Simulation summary

We ran GLLB-SC on GaInY2O6 (No. 187) (at 2 GPa) and found that its calculated direct band gap is 5.098 eV.
We ran MACE-MPA-0+D3(BJ) (machine-learned potential) on PtS2 (No. 164) (-0.5% uniaxial deformation along [11-20]) (remark: doubtful: it relaxed to a cell whose proportions differ from the given one's by over 8%) and found that its softest optical mode frequency at q = 0 (negative if unstable) is 277.0 cm-1.
We ran GGA-PBEsol on SnTiBa2O6 (No. 225) ((001) biaxial strain, ε = +1.6%) (remark: without LO-TO splitting) and found that its highest Γ-point phonon frequency is 732 cm-1.
When GaAl3N4 (Cc) is calculated with GGA-PBEsol, the calculated E_g is 3.18 eV. When Al0.75Ga0.25N (alloy, wurtzite, P63mc) is measured, the band gap is 5.25 eV (film, 300 K, deep-UV photoluminescence).